How well do first-principles methods describe Ti2Ni-type Hf2Rh?

### Formation energy
| source | value | notes |
|---|---|---|
| lab | -201 kJ/mol, or -0.693 eV per atom | formation enthalpy, give or take 0.016 |
| HSE06 hybrid DFT | -0.729 eV/atom | calculated |
| MACE-MPA-0 (machine-learned potential) | -0.623 eV/atom | calculated |
| r2SCAN meta-GGA | -0.639 eV/atom | calculated |
| DFT (PBEsol) | -0.582 eV/atom | calculated |
| r²SCAN+rVV10 | -0.631 eV/atom | calculated |

### Band gap
| source | value | notes |
|---|---|---|
| lab | 0 eV | Ti2Ni type, a metal, no gap |
| r2SCAN meta-GGA | 0.00 eV | calculated |
| r²SCAN+rVV10 | 0.00 eV | calculated |

### Lattice constant a
| source | value | notes |
|---|---|---|
| lab | 12.325 Å | Ti2Ni type, nominal 30 at% Rh, 500 ppm oxygen, quenched from 1200 C, X-ray diffraction |
| r2SCAN meta-GGA | 12.3 Å | calculated |

### Debye temperature
| source | value | notes |
|---|---|---|
| lab | 178 K | calorimetric, annealed 2 h at 1300 C |
| lab | 176 K | Ti2Ni type, calorimetric, as-cast, low-temperature specific heat |
| r2SCAN meta-GGA | 246 K | calculated |